Computed values

When ordered Ge0.25Si0.75O2 in P3 (-1.6% [0001] uniaxial strain) is calculated with PBE+D3(BJ), the theoretical electronic band gap is 4.71 eV. We ran DFT-LDA on magnesium titanate in P4mm (at p = 2.5 GPa) and found that its theoretical electronic band gap is 2.65 eV. When MgTiO3 (geikielite, R-3) at ambient pressure is measured, the band gap is 3.7 eV. When barium titanium sulfide in Amm2 is calculated with HSE03 (remark: doubtful: the step to a band edge, which was taken from another method's bands, may not hold here), the theoretical electronic band gap is 0.38 eV. Measurements on BaTiS3 (quasi-1D hexagonal, P63cm) find a band gap of 0.35 eV (polarised infrared transmission). We ran HSE06 hybrid DFT on ordered Mg0.375Cd0.125Zn0.5O in Pm and found that its theoretical electronic band gap is 2.82 eV. We ran DFT-LDA on MoSTe in R3m (at p = 1 GPa) and found that its theoretical electronic band gap is 0.23 eV. We ran HSE06 hybrid DFT on ordered LiTa0.5Nb0.5O3 in C2 and found that its theoretical electronic band gap is 5.28 eV. When SnZrSrBaO6 in F-43m is calculated with HSE06 hybrid DFT, the theoretical electronic band gap is 6.48 eV. We ran HSE03 on TiSrO2Se in Pmm2 and found that its theoretical electronic band gap is 2.07 eV. We ran GGA-PBE on barium orthotitanate in I4/mmm and found that its theoretical electronic band gap is 1.85 eV. We ran PBE+D3(BJ) on copper aluminum ditelluride in I-42d (+2.4% [110] uniaxial strain) and found that its theoretical electronic band gap is 0.93 eV. In experiments on unstrained CuAlTe2 (I-42d), the band gap is 2.06 eV. When Co3Ru in Pm-3m is calculated with r2SCAN meta-GGA, the theoretical electronic band gap is 0.00 eV. When GaBAsSb in Immm is calculated with GGA-PBEsol, the theoretical electronic band gap is 0.00 eV. We ran r2SCAN meta-GGA on moganite (silica) (+1% [001] uniaxial strain) and found that its theoretical electronic band gap is 6.54 eV. In the lab, unstrained SiO2 (phase not stated) shows a band gap of 9.0 eV (indirect). We ran HSE06@PBE on ordered Na0.5Li0.5NbO3 in R3 (+2.4% (0001) biaxial strain) and found that its theoretical electronic band gap is 4.96 eV. When MgZnO2 in R3m (-2.25% biaxial strain in the (10-10) plane) is calculated with GGA-PBEsol, the theoretical electronic band gap is 1.58 eV. Experimentally, Mg0.5Zn0.5O (alloy) has a band gap of 4.5 eV (film, metastable solid solution). We ran PBE+D3(BJ) on ordered In0.5GaAl0.5O3 in R3 (-1% (0001) biaxial strain) and found that its theoretical electronic band gap is 2.57 eV. We ran r2SCAN meta-GGA on titanium monosilicide in P4/nmm and found that its theoretical electronic band gap is 0.00 eV. Measurements on TiSi (Pnma) find a band gap of 0 eV (metallic, no gap). When SnTiSrBaO6 in Pmmm (at p = 2.5 GPa) is calculated with GLLB-SC, the theoretical electronic band gap is 4.99 eV. We ran r2SCANh on Sc3InGa2N6 in P3m1 (-3.6% biaxial strain in the (0001) plane) and found that its theoretical electronic band gap is 1.81 eV. When NbRuO4 in Cmmm (+2.4% [010] uniaxial strain) is calculated with TPSS, the theoretical electronic band gap is 0.00 eV. When aluminum nitride (+1.5% biaxial strain in (0001), no Poisson relaxation) is calculated with revPBE+D3(BJ), the theoretical electronic band gap is 4.03 eV. In the lab, unstrained AlN (wurtzite, P63mc) shows a band gap of 6.02 eV (298 K). When a 2D sheet of germanium selenide is calculated with GGA-PBE, the theoretical electronic band gap is 1.14 eV. When tetragonal barium titanate (+1% [100] uniaxial strain) is calculated with GGA-PBEsol, the theoretical electronic band gap is 1.79 eV. In the lab, BaTiO3 (P4mm) shows a band gap of 3.1 eV (undoped, approximate). When rhombohedral BiFeO3 in R3c (-0.5% biaxial strain in the (0001) plane) is calculated with GGA-PBE, the theoretical electronic band gap is 1.03 eV.